Simulation summary

According to TPSS, the La-Y-Ag-Al compound LaYAgAl [P4mm] (remark: doubtful: it includes the strain energy of another functional's geometry) has an enthalpy of formation of -0.34 eV atom⁻¹.
At the r²SCAN+SOC level, copper aluminum germanide (Cu6AlGe) [P-6m2] shows an enthalpy of formation of -0.07 eV atom⁻¹.
At the HSE06 level, Pd2CuSn [Fmmm] shows a DOS near EF (about ±0.4 eV) of 0.326 states/eV per atom.
At the evGW@r²SCAN level, beryllium cadmium selenide (BeCd3Se4) [I-42m] shows a computed minimum direct band gap of 2.292 eV.
At the PBEsol level, HfMo2TiN2 [Pm] shows a polycrystalline longitudinal sound velocity of 6.819 km/s, a transverse elastic wave velocity in the polycrystal of 3.870 km/s and a Debye temperature from elastic constants of 552.2 K.
At the rMS-RPBEl level, Ga2BP3 [Imm2] shows a directional harmonic mean hole mass ⟨1/mh*⟩⁻¹ of 0.255 m0.
At the PBEsol level, barium nickel trioxide [P63mc] (-1% equibiaxial strain in (0001)) shows a cell volume per atom of 12.7 Å^3/atom. Experimentally, unstrained BaNiO3 (P63mc) has a volume of 13.20 Å³/atom (diffraction).
According to HSE06, Sn3Ge2SiN8 [R3m] (at 1.5 GPa) has a computed minimum direct band gap of 2.068 eV.
According to HSE06, rubidium sodium iridium chloride (Rb2NaIrCl6) [I4/m] (remark: without LO-TO splitting) has a highest-frequency Γ mode without LO–TO splitting of 336 cm^-1.
At the HSE06 level, MgSc2CAs [P4/mmm] shows a lowest zone-centre optic mode frequency (negative when imaginary) of 108.1 cm^-1.
At the r2SCAN level, barium hafnium platinum oxide (Ba2HfPtO6) [Fm-3m] shows a volumetric mass density of 9.007 g/cm^3, an average nearest-neighbor distance ⟨dNN⟩ of 2.204 Å, a unit cell dimension a of 8.187 Å and an average nearest-neighbor distance at the 6-coordinate Hf site of 2.068 Å.
At the r2SCAN level, cesium iridium oxide (Cs4IrO4) [C2/m] shows an enthalpy of formation of -1.34 eV atom⁻¹.
At the r2SCAN level, Ga3Al2P2Sb3 [R3m] shows a cell volume per atom of 25.3 Å^3/atom.
According to r²SCAN+rVV10, Ba2CdB2O6 [C2/m] (+3% [010] uniaxial strain, lateral dimensions fixed) has a computed minimum direct band gap of 3.904 eV.
At the PBEsol level, lithium silver gallium selenide (LiAgGa2Se4) [I-42m] shows a lowest zone-centre optic mode frequency (negative when imaginary) of 47.87 cm^-1.
According to PBEsol, Cu2CdGeSeTe3 [Cm] (remark: without LO-TO splitting) has a highest-frequency Γ mode without LO–TO splitting of 233 cm^-1.